Simulation summary

Q: What does DFT-PBE give for zinc-blende BP ((001)-plane biaxial strain: +3%, cell clamped out of plane)?
A: The theoretical minimum direct band gap is 3.049 eV.
Experimentally, BP (F-43m) has a smallest direct gap of 4.25 eV (film, photo- and electroreflectance).

Task: estimate the DFT (r2SCAN) result for CoNiCu (space group Fmm2).
Answer: theoretical VBM–CBM gap 0.00 eV